Computed values

Cd$_{2}$Rb$_{2}$SSe$_{2}$ (C2/m, monoclinic) by DD-RSH-CAM → calculated widest gap in the density of states around E$_{F}$ 3.005 eV, calculated highest occupied to lowest unoccupied eigenvalue gap 3.005 eV
beta-germanium(IV) nitride, germanium-site copper (CuGe), 1 out of 18 by HSE06 → calculated widest gap in the density of states around E$_{F}$ 1.680 eV, total spin magnetic moment of the cell 3 μB, largest atomic spin magnetic moment 0.864 μB, calculated highest occupied to lowest unoccupied eigenvalue gap 0.932 eV
Li$_{4}$SSe (P4/mmm, tetragonal) by MS-PBEl → calculated widest gap in the density of states around E$_{F}$ 3.633 eV, calculated highest occupied to lowest unoccupied eigenvalue gap 3.633 eV
Re$_{3}$Cl$_{8}$F (Cm, monoclinic), far configuration by GW (G0W0 from r²SCAN) → calculated widest gap in the density of states around E$_{F}$ 2.354 eV, calculated highest occupied to lowest unoccupied eigenvalue gap 2.354 eV
GaSc$_{2}$Y$_{3}$N$_{6}$ (Cm, monoclinic), neutral nitrogen vacancy (VN) (next to 1 Sc and 5 Y), 36-atom supercell by HSE06 → calculated widest gap in the density of states around E$_{F}$ 1.203 eV, calculated highest occupied to lowest unoccupied eigenvalue gap 0.000 eV
magnesium aluminum oxide (Cmcm, orthorhombic) by vdW-DF3-opt2 → calculated widest gap in the density of states around E$_{F}$ 5.312 eV, calculated highest occupied to lowest unoccupied eigenvalue gap 5.312 eV
WTiK$_{2}$N$_{4}$ (I$\bar{4}$, tetragonal), neutral antisite titanium on the tungsten sublattice (TiW), 40-atom supercell by HSE06 → calculated widest gap in the density of states around E$_{F}$ 2.528 eV, calculated highest occupied to lowest unoccupied eigenvalue gap 0.000 eV, total spin magnetic moment of the cell 2 μB, largest atomic spin magnetic moment 0.324 μB
RuAl2 (Fddd), Tl substituting for Al, 6.25% Tl by evGW0@r²SCAN → calculated widest gap in the density of states around E$_{F}$ 1.056 eV, calculated highest occupied to lowest unoccupied eigenvalue gap 1.056 eV [experimental value: undoped RuAl2 (Fddd): band gap = 0.3 eV (polycrystal, 95% dense, Arrhenius fit of resistivity above 500 K)]
rubidium nickel tribromide (P6$_{3}$/mmc, hexagonal), neutral nickel vacancy (VNi), 30-atom supercell by r²SCAN+rVV10 (remark: not the ground state) → calculated widest gap in the density of states around E$_{F}$ 1.276 eV, calculated highest occupied to lowest unoccupied eigenvalue gap 0.019 eV
K2CdGeO4 (I-4) by HSE06 → calculated widest gap in the density of states around E$_{F}$ 4.045 eV, calculated highest occupied to lowest unoccupied eigenvalue gap 4.045 eV
InNaSeTe (Cc, monoclinic) by HSE06 → calculated widest gap in the density of states around E$_{F}$ 2.183 eV, calculated highest occupied to lowest unoccupied eigenvalue gap 2.183 eV
AgGeTaO5 (C2/c), neutral Ag vacancy, 32-atom cell by HSE12 → calculated widest gap in the density of states around E$_{F}$ 3.767 eV, calculated highest occupied to lowest unoccupied eigenvalue gap 0.000 eV, total spin magnetic moment of the cell 1 μB, largest atomic spin magnetic moment 0.263 μB
HfAsO$_{4}$F (C2/m, monoclinic), oxygen-site selenium (SeO) (site 1 of 3), 1 out of 16 by M06-SX → calculated widest gap in the density of states around E$_{F}$ 4.916 eV, calculated highest occupied to lowest unoccupied eigenvalue gap 4.916 eV
Ga4Al4AsSb7 (P1) by r2SCAN → calculated widest gap in the density of states around E$_{F}$ 0.682 eV, calculated highest occupied to lowest unoccupied eigenvalue gap 0.682 eV
Sn$_{2}$Pb$_{2}$S$_{3}$Te (P$\bar{1}$, triclinic), neutral antisite sulfur on the lead sublattice (SPb), 32-atom supercell by HSE12s → calculated widest gap in the density of states around E$_{F}$ 0.594 eV, calculated highest occupied to lowest unoccupied eigenvalue gap 0.594 eV
gallium orthotantalate (I4$_{1}$md, tetragonal) by r²SCAN+D3(BJ) → calculated widest gap in the density of states around E$_{F}$ 2.948 eV, calculated highest occupied to lowest unoccupied eigenvalue gap 2.948 eV [experimental value: GaTaO4 (P2/c): band gap = 4.61 eV (powder, diffuse reflectance)]